DFT results

V6Mo3ZnSn2 [Immm]
functional: r²SCAN
remark: doubtful
volume: 15 Å³/atom

Ge1 Si6 Sn3 [R3m, no. 160]
functional: r²SCAN+D3(BJ)-ATM
volume: 24 Å³/atom

Ag1 Si3 Sr1 [I4mm, no. 107]
functional: GGA-PBEsol
volume: 19 Å³/atom

C3 Nb1 Ta4 W1 [P3m1, no. 156]
functional: HISS
volume: 13 Å³/atom

NiAs-type niobium monosulfide
functional: HSE
volume: 15 Å³/atom
observed: volume = 15.42 Å³/atom (diffraction)

Li1 O6 Pb2 Sc1 [R3, no. 146], +0.8% uniaxial strain along [11-20]
functional: r²SCAN+rVV10
volume: 12 Å³/atom

uzonite (tetraarsenic pentasulfide), at 2 GPa
functional: rVV10
volume: 23 Å³/atom
observed: As4S5 (P21/m) at ambient pressure: volume = 25.17 Å³/atom (diffraction)

Ag1 Ga3 P2 Se2 [P4̄m2, no. 115]
functional: GGA-PBEsol
volume: 22 Å³/atom